* orthorhombic ZrNb3O8 (space group Cmmm), +1.2% biaxial strain parallel to (010): r²SCAN (remark: doubtful: the average over energy may be far from the value at the Fermi level itself, and can even change the other way) DOS within ~0.4 eV of E_F 0.841 states/eV per atom
* hexagonal Mo2HfN3 (space group P-6m2), +1.5% biaxial strain parallel to (10-10): GGA-PBE DOS within ~0.4 eV of E_F 0.427 states/eV per atom, strain energy 9.849 meV atom⁻¹, average in-plane normal stress (+ tensile, − compressive) 9.685 GPa
* Fe2CoPtNi8 (space group Amm2), -2.4% uniaxial strain along [001]: GGA-PBEsol DOS within ~0.4 eV of E_F 1.069 states/eV per atom, spin polarization ratio near the Fermi energy -49.83 %, largest atomic spin magnetic moment 2.764 μ_B, strain energy 6.044 meV atom⁻¹, uniaxial stress (tension positive) -7.552 GPa
* monoclinic Ni6Ru2GeSi3 (space group Pm): AM05 DOS within ~0.4 eV of E_F 0.631 states/eV per atom
* orthorhombic MoW2S9 (space group Cmmm): revTPSS DOS within ~0.4 eV of E_F 0.566 states/eV per atom
* monoclinic MoW3Si8 (space group P2/m): WC DOS within ~0.4 eV of E_F 0.132 states/eV per atom
* pyrite-type cobalt ditelluride: rev-vdW-DF2 DOS within ~0.4 eV of E_F 0.700 states/eV per atom, relative total energy (Pnnm phase taken as zero) 3.96 meV atom⁻¹
* cubic CsTe2O6 (space group Fd-3m), at the lattice parameters of CsSe2O6: GGA-PBE DOS within ~0.4 eV of E_F 0.095 states/eV per atom
* hexagonal ZrMg14Ca (space group P-6m2): LDA DOS within ~0.4 eV of E_F 0.567 states/eV per atom
* Ta3NbV2N6 (space group P321): GGA-PBEsol (remark: doubtful) DOS within ~0.4 eV of E_F 0.213 states/eV per atom
* tetragonal MnCuSb (space group I-4m2), -1% strain applied along the [001] axis: GGA-PBE DOS within ~0.4 eV of E_F 0.391 states/eV per atom, largest atomic spin magnetic moment 3.729 μ_B [measured: unstrained MnCuSb (F-43m): ordered moment 3.4 μB (for Mn, 10 K, time-of-flight neutron powder diffraction refinement)]
* hexagonal VTi6SiC4 (space group P-6m2), +2% biaxial strain parallel to (10-10): GGA-PBEsol DOS within ~0.4 eV of E_F 0.529 states/eV per atom, spin polarization ratio near the Fermi energy 2.71 %, largest atomic spin magnetic moment 0.664 μ_B, strain energy 10.37 meV atom⁻¹, average in-plane normal stress (+ tensile, − compressive) 6.815 GPa
* LaMnO3 (space group Pnma): r²SCAN DOS within ~0.4 eV of E_F 0.114 states/eV per atom, spin polarization ratio near the Fermi energy 99.92 %, largest atomic spin magnetic moment 3.763 μ_B [measured: ordered moment 3.9 μB (perovskite, for Mn)]
* MgCdC12 (space group P6/mmm), at 20 GPa: revTPSS DOS within ~0.4 eV of E_F 0.173 states/eV per atom
* monoclinic Ti2NbTa3C6 (space group C2), pressure: 5 GPa: GGA-PBEsol DOS within ~0.4 eV of E_F 0.310 states/eV per atom
* TaNbTiN3 (space group P-62c): LDA DOS within ~0.4 eV of E_F 0.256 states/eV per atom
* orthorhombic Nb2ZrHfO8 (space group Amm2), -1% biaxial strain parallel to (001): GGA-PBEsol (remark: doubtful: the average over energy may be far from the value at the Fermi level itself, and can even change the other way) DOS within ~0.4 eV of E_F 0.581 states/eV per atom
* VSi (space group Pnma): PBE+D2 DOS within ~0.4 eV of E_F 0.905 states/eV per atom
* orthorhombic FeMn3La4Si4 (space group Pmm2): GGA-PBEsol DOS within ~0.4 eV of E_F 0.883 states/eV per atom, spin polarization ratio near the Fermi energy -36.72 %, largest atomic spin magnetic moment 1.940 μ_B
* Sn3Si4C5Ge2 (space group Cm), at 4.5 GPa: r²SCAN DOS within ~0.4 eV of E_F 0.138 states/eV per atom
* hexagonal Cu3Hf (space group P63/mmc): GGA-PBEsol DOS within ~0.4 eV of E_F 0.801 states/eV per atom
* cubic Ni2Ta3Si (space group Fd-3m), pressure: 10 GPa: r²SCAN (remark: doubtful: the average over energy may be far from the value at the Fermi level itself, and can even change the other way) DOS within ~0.4 eV of E_F 0.772 states/eV per atom
* Chevrel-phase InMo6Se8, -1% biaxial strain parallel to (0001): GGA-PBE DOS within ~0.4 eV of E_F 0.531 states/eV per atom
* trigonal ScB2As3 (space group P-3m1): PBE+D3(BJ) DOS within ~0.4 eV of E_F 0.528 states/eV per atom